Computed values

We ran HSE on SnNiAuAg (P3m1, No. 156) (at 2.5 GPa) and found that its calculated bandgap is 0.00 eV.
When CeCo3B2 (P6/mmm) (+1% biaxial strain in the (0001) plane) is calculated with GAM, the mean atomic volume is 10.9 Å³ per atom. Experimentally, unstrained CeCo3B2 (P6/mmm) has a volume of 11.23 Å³/atom (diffraction).
We ran LDA on Mo<sub>3</sub>S<sub>5</sub>Se (R3, No. 146) and found that its calculated bandgap is 0.47 eV.
We ran GGA-PBEsol on NbW2 (Fd-3m) and found that its mean density of states in a window of roughly ±0.2 eV centred on E<sub>F</sub> is 1.149 states/eV per atom, its VRH shear modulus G is 78.22 GPa, its VRH-averaged elastic modulus E is 213.4 GPa, its elastic stiffness constant C<sub>11</sub> is 340.9 GPa, its elastic stiffness constant C<sub>12</sub> is 222.6 GPa and its elastic stiffness constant C<sub>44</sub> is 94.29 GPa.
When Y<sub>3</sub>PSb<sub>2</sub> (P-3m1, No. 164) (biaxial ε<sub>∥</sub> = +0.75%, (0001) plane) is calculated with HSE, the mean density of states in a window of roughly ±0.2 eV centred on E<sub>F</sub> is 0.104 states/eV per atom, the strain-induced change in total energy is 1.041 meV/atom and the direction-averaged in-plane stress σ<sub>ip</sub> (positive for tension) is 0.836 GPa.
When Nb<sub>2</sub>V<sub>2</sub>CN (P3m1, No. 156) is calculated with WC (remark: doubtful: it includes the strain energy of another functional's geometry), the formation energy from the elements is -0.72 eV/atom.
When Al<sub>6</sub>Si<sub>5</sub> (R-3c, No. 167) is calculated with MACE-MPA-0 (machine-learned potential), the VRH shear modulus G is 20.82 GPa, the VRH-averaged elastic modulus E is 57.10 GPa, the elastic stiffness constant C<sub>11</sub> is 96.54 GPa, the elastic stiffness constant C<sub>12</sub> is 51.26 GPa, the elastic stiffness constant C<sub>13</sub> is 65.46 GPa and the elastic stiffness constant C<sub>33</sub> is 119.0 GPa.
We ran HSE on tin selenide (SnSe) (P-6m2, No. 187) and found that its calculated bandgap is 0.00 eV. Measurements on SnSe (orthorhombic GeS type, Pnma) find a band gap of 0.9 eV.
We ran HSE on ScBiSn<sub>2</sub>Se<sub>2</sub>S<sub>3</sub> (Cm, No. 8) (biaxial ε<sub>∥</sub> = +2.4%, (001) plane) and found that its calculated min. direct gap is 1.163 eV.
When CaCoF5 (C2/m) is calculated with HSE, the largest single-site spin moment (m<sub>max</sub>) is 3.303 μ_B.
We ran HSEsol on Ni<sub>2</sub>La<sub>3</sub>N<sub>6</sub> (I4/mmm, No. 139) (in the La<sub>3</sub>Ni<sub>2</sub>O<sub>6</sub> lattice) and found that its calculated bandgap is 0.00 eV.
We ran GW (G0W0 from r2SCAN) on Sr10N4SeS3 (P1) and found that its calculated bandgap is 1.37 eV.
We ran r²SCAN on molybdenum trioxide-II (P2<sub>1</sub>/m, No. 11) (under +4.5% shear between [100] and [010]) (remark: doubtful) and found that its m<sub>e</sub>* is 1.08 m_e.
When SnMn<sub>2</sub>Se<sub>4</sub> (I-42m, No. 121) is calculated with MVS (remark: doubtful), the harmonic mean of the directional hole effective masses is 2.243 m_e.
When Cd<sub>3</sub>Pb<sub>3</sub>S<sub>2</sub>Se<sub>4</sub> (P-3m1, No. 164) is calculated with HSE, the m<sub>e</sub>* is 0.20 m_e.
We ran PET-OMat-S+D3(BJ) (machine-learned potential) on ZnBaNaSb (F-43m, No. 216) (in the NaBaHgSb lattice) and found that its VRH shear modulus G is 10.64 GPa, its VRH-averaged elastic modulus E is 27.79 GPa, its elastic stiffness constant C<sub>11</sub> is 40.20 GPa, its elastic stiffness constant C<sub>12</sub> is 15.61 GPa, its elastic stiffness constant C<sub>44</sub> is 9.66 GPa and its ν (Hill average) is 0.305.